DFT results

A7 P (R-3m), -3% biaxial strain in the (0001) plane by r2SCAN+D3(BJ) → volume 14.9 Å³ per atom [experiment: unstrained P (Cmce): volume 19.03 Å³/atom (293 K, diffraction)]
WAlO4 (Immm), at 15 GPa by PET-MAD-S 1.6 (machine-learned potential) → volume 9.6 Å³ per atom [experiment: WAlO4 (C2/m) at ambient pressure: volume 9.78 Å³/atom (diffraction)]
Rh2MgCa2 (Immm, #71) by PET-OMat-S (machine-learned potential) → volume 21.8 Å³ per atom
bcc Fe (Im-3m), -1.6% uniaxial strain along [111] by LDA → volume 10.4 Å³ per atom [experiment: unstrained Fe (Im-3m): volume 11.76 Å³/atom (298 K, diffraction)]
AgPb2GaS4 (Pmn21) by r²SCAN → volume 27.4 Å³ per atom
CsAuTeSe2 (C2/c) by PET-OMat-S+D3(BJ) (machine-learned potential) → volume 32.5 Å³ per atom
IrZr6Sb2 (P-62m, #189), under biaxial strain of +1.2% in the (0001) plane by MACE-MPA-0 (machine-learned potential) → volume 21.9 Å³ per atom
MgPbSSe (R3m, #160), R3m ordered phase, 50% dissimilar pairs by r²SCAN → volume 23.4 Å³ per atom
AlCd4Ca5 (P4/mmm, #123) by PET-OMAD-S (machine-learned potential) → volume 26.3 Å³ per atom
ScAl3C3 (P63/mmc) by HSE12s → volume 11.5 Å³ per atom [experiment: volume 11.68 Å³/atom (diffraction)]
NiCu2Sn4 (C2/m) by HSE12 → volume 19.0 Å³ per atom
Pd3Pt5Co2Si5 (R3m, #160) by GGA-PBEsol → volume 15.2 Å³ per atom
Pd2ZrSb (P63/mmc, #194) by PET-OMat-S (machine-learned potential) → volume 19.0 Å³ per atom
cubic potassium manganese chloride, under biaxial strain of -1% in the (111) plane by HISS → volume 25.2 Å³ per atom
antifluorite magnesium germanide (Fm-3m, #225), under biaxial strain of -1% in the (111) plane by SevenNet-l3i5+D3(BJ) (machine-learned potential) → volume 21.0 Å³ per atom
Ni3GeS4 (Pmm2, #25) by GGA-PBEsol → volume 16.3 Å³ per atom
CdCa (Pnma, #62) by r²SCAN → volume 29.8 Å³ per atom
thallium nitrite (TlNO2) (P3121, #152), under biaxial strain of -2.4% in the (0001) plane by r²SCAN → volume 15.9 Å³ per atom
sodium octafluorotantalate (Na3TaF8) (C2/c, #15), under biaxial strain of +1% in the (100) plane by r²SCAN → volume 12.2 Å³ per atom [experiment: unstrained Na3TaF8 (C2/c): volume 12.42 Å³/atom (diffraction)]
CdCu4Sc (F-43m, #216) by GGA-PBEsol → volume 14.0 Å³ per atom
SnFe2Zr (Fm-3m, #225) by GGA-PBEsol → volume 14.6 Å³ per atom
Fe2Ti2Zr2As3 (Ima2, #46) by SevenNet-l3i5 (machine-learned potential) → volume 15.8 Å³ per atom
K2SI3Br3 (Fmm2), +1.6% biaxial strain in the (001) plane by HSE → volume 36.4 Å³ per atom
Ru4ReV5 (P4/mmm, #123) by HSE → volume 13.2 Å³ per atom
GaPt2Hg2 (P4/mbm, #127) by r²SCAN → volume 18.6 Å³ per atom
Sb8Te3 (R-3m) by r2SCAN+rVV10 → volume 31.7 Å³ per atom
Cu3Cd2AsO6 (C2/m) by GGA-PBEsol → volume 12.9 Å³ per atom
Sn2Ag2Ca (I4/mmm, #139) by GGA-PBEsol → volume 23.8 Å³ per atom
zircon-type lutetium orthovanadate, -0.5% uniaxial strain parallel to [110] by SevenNet-0 (machine-learned potential) → volume 13.1 Å³ per atom [experiment: unstrained LuVO4 (I41/amd): volume 12.80 Å³/atom (298 K, diffraction)]
silver selenide (Ag2Se) (Cmcm, #63) by SevenNet-l3i5 (machine-learned potential) (remark: doubtful: it relaxed to a cell whose proportions differ from the given one's by over 8%) → volume 25.1 Å³ per atom [experiment: Ag2Se (P212121): volume 19.86 Å³/atom (290 K, diffraction)]
ordered Zn0.6Hg0.4Se0.2Te0.8 (R3m, #160) by GGA-PBEsol → volume 29.4 Å³ per atom
InKCl3 (R3, #146) by HSE → volume 32.7 Å³ per atom